At the RPBE level, Mn2STe (Cm, No. 8) (remark: doubtful) shows a DOS near EF (about ±0.2 eV) of 0.246 states/eV per atom and a spin polarization P close to the Fermi level of -31.41 %.
According to GFN1-xTB (tight binding), GaAl3As3P (R3m) has a K0 of 65 GPa.
At the PBE+D3(BJ) level, AlB7N8 (Cmm2, No. 35) (uniaxially strained by -1.5% along [100]) shows a direction-averaged hole mass mh (harmonic mean) of 1.262 m0, an energy difference ΔE with respect to the unstrained lattice of 4.760 meV/atom and an applied uniaxial stress (σ > 0 for tension) of -10.69 GPa.
In the lab, InCl (P213) shows a volume of 29.56 Å³/atom (diffraction). At the r2SCAN+rVV10 level, InCl (Cmcm, No. 63) shows a volume of 28.1 Å³/atom.
At the PBEsol level, Mo6NiS8 (R-3, No. 148) shows a largest single-site spin moment (m_max) of 0.382 Bohr magnetons.
At the PBE0 level, Hf3SnO8 (Amm2, No. 38) (using the Hf3TiO8 cell parameters) shows a calculated energy gap of 5.61 eV.
At the PBE+D3(BJ) level, rhombohedral SbI3 (R-3, No. 148) (+3% (0001) biaxial strain) shows a strain perpendicular to the (0001) plane of -1.855 %.
According to r2SCAN, PdPt (P4/mmm, No. 123) (using the NiPt cell parameters) has a DOS near EF (about ±0.2 eV) of 1.252 states/eV per atom and a mean Fermi velocity ⟨vF⟩ of 4.503 10⁵ m/s.